DFT results

Na2Ca2(CO3)3 (Amm2) was studied in HSE06 hybrid DFT, where its calculated electronic band gap equals 6.57 eV. Experimentally, it has an optical gap of 6.05 eV (powder, UV cutoff edge in diffuse reflectance). Within HSEsol, chalcopyrite AgInS2 is found to have a calculated electronic band gap of 1.40 eV. In the lab, it shows a band gap of 1.87 eV (chalcopyrite, direct).